First-principles data

Crystal, Symmetry, Case, Theory, Remark, Result, measured
ordered TiSi0.75Ge0.25, P2/m, -, PET-OMat-S (machine-learned potential), -, Voigt–Reuss–Hill shear modulus 54.14 GPa; Young's modulus E in the Hill approximation 141.5 GPa, -
ordered Si0.5Ge0.5, P3m1, -, DFT-PBEsol, -, lowest zone-center optical phonon frequency (negative if imaginary) 55.85 cm⁻¹, -
potassium fluoride, Fm-3m, (001) plane strained biaxially by +0.8%, PBEsol+D3(BJ), -, calculated min. direct gap 6.307 eV, "unstrained KF (rock-salt, Fm-3m): band gap 11.0 eV (approximate)"
germanium(II) fluoride, P212121, (100) plane strained biaxially by -1%, HSE06@PBE, -, calculated min. direct gap 5.605 eV, -
NaLiO, I4/mmm, -, MACE-MPA-0+D3(BJ) (machine-learned potential), -, relative energy vs. the F-43m polymorph 39.29 meV per atom, -
PdTeSe, P3m1, (11-20) plane strained biaxially by +1%, rev-vdW-DF2, -, calculated electronic band gap 0.0 eV, -
FeNi, Pm-3m, -, DFT-PBE, -, cell volume per atom 12 Å^3/atom, FeNi (P4/mmm): volume 11.49 Å³/atom (diffraction)
Pb2SnRuO6, P4/mmm, -, DFT (LDA), -, density of states within about 0.2 eV of the Fermi energy 0.422 states/eV per atom, -
BaZrGe2, Pmn21, -1% uniaxial strain along [010], DFT (LDA), -, density of states within about 0.2 eV of the Fermi energy 0.618 states/eV per atom; strain-induced change in total energy 0.812 meV per atom; tension-positive uniaxial stress -0.983 GPa, -
V2WTa, Fm-3m, -, DFT (r2SCAN), -, ΔEf 0.0 eV atom⁻¹, -
KBiTe2, R-3m, in the TlBiTe2 lattice, DFT-PBE, -, "mean nearest-neighbour (NN) spacing 3.242 angstrom; ⟨dNN⟩ (K site, 6-fold coordination) 3.478 angstrom", -
L12 Pd3Au, Pm-3m, (110) plane strained biaxially by +1%, RPBE, doubtful, Fermi velocity averaged over the Fermi surface 2.482 10⁵ m/s, -
Ba3HfZr2O9, Cmmm, -, DFT-PBEsol, -, ΔEf -3.4 eV atom⁻¹, -
MnP-type platinum monogermanide, Pnma, (001) plane strained biaxially by +0.8%, DFT (r2SCAN), -, density of states within about 0.2 eV of the Fermi energy 0.230 states/eV per atom; strain-induced change in total energy 1.360 meV per atom; mean in-plane stress σ∥ (positive = tensile) 1.815 GPa, -
hcp elemental silver, P63/mmc, -, DFT-PBE, -, cell volume per atom 18 Å^3/atom, volume 17.81 Å³/atom (diffraction)
NiCo2Sn2, P3m1, -, MACE-MPA-0 (machine-learned potential), without LO-TO splitting, maximum zone-center phonon frequency (no LO-TO splitting) 258 cm⁻¹, -
PbMg3Se2Te2, Cm, -, MACE-MPA-0 (machine-learned potential), -, cell volume per atom 33 Å^3/atom, -
NbZr2O6, P-3m1, -, WC, -, cell volume per atom 11 Å^3/atom, -
ordered ScIn0.5Ga0.5O3, P-3m1, uniaxial strain ∥ [0001]: +1.5%, DFT-PBE, -, mean lateral strain ε_lat -0.250 %, -
CoPtPd2Si4, Pm, -, PET-OMat-S (machine-learned potential), without LO-TO splitting, maximum zone-center phonon frequency (no LO-TO splitting) 415 cm⁻¹, -
Cu2InAlO4, P-3m1, -, DFT-PBE, -, elastic stiffness c33 407.2 GPa; elastic stiffness c44 25.45 GPa, -
ordered CuS0.5Se0.5, P3m1, -, DFT (LDA), -, ΔEf -0.1 eV atom⁻¹, -
ordered W0.5Mo0.5SSe, P-6m2, -, PET-OMat-S+D3(BJ) (machine-learned potential), -, lowest zone-center optical phonon frequency (negative if imaginary) 27.53 cm⁻¹, -
ordered Mg0.5Hg0.5Ac2Ge, R-3m, -, PET-OMat-S (machine-learned potential), -, ΔEf -0.4 eV atom⁻¹, -
R8 germanium, -, (0001) plane strained biaxially by +0.8%, Tersoff (force field), -, strain-induced change in total energy -11.08 meV per atom; mean in-plane stress σ∥ (positive = tensile) 5.600 GPa, -
TiSnS3Se, P3m1, -, optB88-vdW, -, density of states within about 0.4 eV of the Fermi energy 0.464 states/eV per atom, -
ordered Cd0.5Zn0.5S, P-4m2, -, DFT-PBEsol, -, calculated electronic band gap 1.4 eV, -
ordered Mg0.5Zn0.5O, Cm, (001) plane strained biaxially by +1.5%, PET-OMat-S+D3(BJ) (machine-learned potential), -, cell volume per atom 12 Å^3/atom, -
BaZnOSe, Pm, -, SevenNet-l3i5 (machine-learned potential), -, Voigt–Reuss–Hill shear modulus 11.08 GPa; Young's modulus E in the Hill approximation 30.61 GPa, -
ordered K0.5Li0.5Ta0.5Nb0.5O3, R3, -, DFT (LDA), -, mh* (harmonic average over directions) 1.731 m0, -
ordered W0.5Mo0.5SeTe, P3m1, "under biaxial strain of -1.5% in the (0001) plane, other dimensions fixed", hybrid DFT (HSE06), "doubtful: the k-points may have missed a band edge, or a crossing of bands", calculated electronic band gap 1.0 eV, -
LiBeAs, P63/mmc, in the LiBeSb lattice, HSE06@PBE, -, calculated min. direct gap 2.487 eV, -